When the Ca4N2ClI(11-20) surface (space group R-3m, rhombohedral) (thickness t = 7.4 Å) is calculated with GGA-PBEsol, the γ_surf is 0.77 J m⁻². We ran GGA-PBEsol on AsTe2 (space group P-3m1, trigonal) (remark: doubtful) and found that its mean Fermi velocity ⟨v_F⟩ is 9.355 10⁵ m/s. When the TiCo3(0001) surface (space group R-3m, rhombohedral) (thickness t = 6.1 Å) is calculated with r²SCAN (remark: doubtful), the DOS near E_F (about ±0.2 eV) is 0.799 states/eV per atom, the spin polarization ratio near the Fermi energy is -67.07 % and the highest spin magnetic moment among all atomic sites is 1.605 μ_B. When a two-dimensional crystal of CrPd2O6 (space group C2/m, monoclinic) (2-layer) is calculated with r²SCAN+rVV10, the net spin moment is 0.22 μB per atom. We ran r²SCAN on Sc4Pt2NiZn (space group R-3m) and found that its unit-cell parameter a is 4.613 angstrom and its unit cell dimension c is 22.59 angstrom. We ran HSE on In4Ga2N5As (space group P1) and found that its DOS near E_F (about ±0.4 eV) is 0.059 states/eV per atom. We ran r²SCAN+D3(BJ) on Hf substituting for Mo in 2H-MoSe2 (space group P63/mmc) (1 in 8) and found that its energy of substitution is -0.59 eV. We ran r²SCAN-L on a neutral Pt monovacancy (site 4 of 5) in NbPt12Al3 (space group P4/mmm, tetragonal) (32 atoms/cell) and found that its DOS near E_F (about ±0.4 eV) is 0.465 states/eV per atom. When La2Ni3PtSi2Ge2 (space group I212121) is calculated with HSE, the average volume per atom is 16.9 Å^3/atom. We ran r²SCAN+rVV10 on a Fe dopant on an Al site in 2H delafossite CuAlO2 (1-in-8 replacement) and found that its calculated widest gap in the density of states around E_F is 1.099 eV and its calculated electronic gap between occupied and empty levels is 0.843 eV. When the (100) surface of PtAg2 (space group P2/m) (13.8 Å film) is calculated with r²SCAN, the work function is 4.76 eV. We ran SevenNet-0+D3(BJ) (machine-learned potential) on K2Cd2F2BrCl3 (space group Pm) and found that its elastic Debye temperature θ_D is 114.2 K. We ran r²SCAN on a neutral N vacancy (site 4 of 4) in Ba2NbN3 (space group C2/c) (24-atom cell, from the pure elements) and found that its energy of formation is 3.66 eV. When CdHgTe2 (space group Pnma) is calculated with HSE, the calculated direct gap E_g,dir is 1.029 eV. When TiNbCo4Al2 (space group P4/mmm) is calculated with AM05, the calculated band gap E_g is 0.00 eV. Experimentally, undoped CaO (rock-salt, Fm-3m) has a band gap of 7.09 eV. When Cd substituting for Ca in rock-salt CaO (space group Fm-3m) (1 in 16) is calculated with r²SCAN, the calculated widest gap in the density of states around E_F is 4.373 eV and the calculated electronic gap between occupied and empty levels is 4.373 eV. We ran HSE on Ti2TaAlC2 (space group P-3m1, trigonal) and found that its ΔH_f is -0.88 eV atom⁻¹. We ran r²SCAN+rVV10 on LaMn2GeSi (space group I4mm, tetragonal) and found that its DOS near E_F (about ±0.4 eV) is 0.719 states/eV per atom, its spin polarization ratio near the Fermi energy is -12.97 % and its highest spin magnetic moment among all atomic sites is 3.420 μ_B. When Ba2SrAlO (space group P4/mmm, tetragonal) is calculated with HSE, the bulk modulus K is 35 GPa. We ran rVV10 on a two-dimensional crystal of YZnPS (space group R-3m, rhombohedral) (1-layer) and found that its electron effective mass m* is 0.11 mₑ. We ran GGA-PBEsol on a film with its surfaces parallel to the (10-10) planes of MgYAl (around 9 angstroms thick, outermost yttrium swapped out for scandium) and found that its DOS near E_F (about ±0.2 eV) is 1.143 states/eV per atom. When YNbO4 (C2/c) is measured, the optical gap is 4.4 eV (at an unstated temperature, from Tauc plots of transmittance, on a single crystal). When the YNbO4(0 1 0) surface (space group P2/c, monoclinic) (thickness t = 10.8 Å) is calculated with r²SCAN, the calculated direct gap E_g,dir is 3.756 eV. We ran GGA-PBEsol on Ba2Ag2Cu2SeS3 (space group Cm) and found that its calculated band gap E_g is 0.93 eV. We ran rMGGAC on the AuAg4(1 1 0) surface (space group I4/m, tetragonal) (thickness t = 13.6 Å) and found that its work function is 3.91 eV.